Calculated properties

Task: estimate the DFT-PBE result for SnPbLa$_2$O$_6$ (R$\bar{3}$, No. 148).
Answer: theoretical lowest direct bandgap 2.941 eV

Q: What does DFT-PBE give for Nb$_2$Ta$_2$Li$_3$NaO$_{12}$ (Cm, No. 8) ((001)-plane biaxial strain: +3%)?
A: The theoretical lowest direct bandgap is 3.608 eV.

Task: estimate the HSE06@PBE result for KAlMo$_2$O$_8$ (potassium aluminum molybdate) (P$\bar{3}$m1, No. 164).
Answer: theoretical lowest direct bandgap 5.670 eV

Q: What does HSE06@PBE give for 2H-WSSe (P63mc)?
A: The theoretical lowest direct bandgap is 2.288 eV.
Experiment gives WSSe (alloy, P63/mmc) an optical gap of 1.77 eV (1 layer, micro-photoluminescence peak).

Task: estimate the HSE06@PBE result for Cd$_3$SeTe$_2$ (Imm2, No. 44).
Answer: theoretical lowest direct bandgap 1.271 eV

Task: estimate the HSE06@PBE result for BeHgZn₂Te₄ (C2) (+2.4% biaxial strain in the (001) plane).
Answer: theoretical lowest direct bandgap 1.521 eV

Q: What does PBE0@PBE give for Al$_2$S$_3$ (aluminum sulfide) (Cc, No. 9) ((001)-plane biaxial strain: -4.5%, cell clamped out of plane)?
A: The theoretical lowest direct bandgap is 4.580 eV.
Experimentally, unstrained Al2S3 (α, P61) has a band gap of 4.1 eV (300 K).

Task: estimate the GW (G0W0@PBEsol) result for Zn$_3$MgO$_4$ (P3m1, No. 156) ((0001)-plane biaxial strain: +2.4%).
Answer: theoretical lowest direct bandgap 2.337 eV
Experiment gives Mg0.25Zn0.75O (alloy, wurtzite, P63mc) a band gap of 3.8 eV (film, 300 K, optical absorption).

Q: What does rVV10 give for Mo₂SSeTe₂ (Cm) (+2.25% shear strain between [100] and [010])?
A: The theoretical lowest direct bandgap is 0.779 eV.

Task: estimate the hybrid DFT (HSE06) result for HfAl$_2$SrO$_6$ (R32, No. 155) (at the lattice parameters of BaAl$_2$HfO$_6$).
Answer: theoretical lowest direct bandgap 5.091 eV

Q: What does PBE0 give for GaAlCu$_2$O$_4$ (P$\bar{3}$m1, No. 164)?
A: The theoretical lowest direct bandgap is 4.945 eV.

Task: estimate the DFT (LDA) result for GaIn$_3$Se$_4$ (P3m1, No. 156) ((0001)-plane biaxial strain: -2%).
Answer: theoretical lowest direct bandgap 0.556 eV

Q: What does DFT (LDA) give for HfOSe (F-43m)?
A: The theoretical lowest direct bandgap is 0.918 eV.

Task: estimate the HSE06@PBE result for cubic barium zirconate (Pm$\bar{3}$m, No. 221) (+2.4% [111] uniaxial strain).
Answer: theoretical lowest direct bandgap 5.142 eV
In experiments on unstrained BaZrO3 (cubic perovskite, Pm-3m), the smallest direct gap is 5.3 eV (Γ-Γ).

Q: What does DFT-PBEsol give for a 2D sheet of MoS$_2$ (molybdenum disulfide) (-1.6% in-plane uniaxial strain perpendicular to the shortest lattice vector)?
A: The theoretical lowest direct bandgap is 1.888 eV.

Q: What does DFT-PBEsol give for PbZrBa$_2$O$_6$ (P4/mmm, No. 123)?
A: The theoretical lowest direct bandgap is 0.900 eV.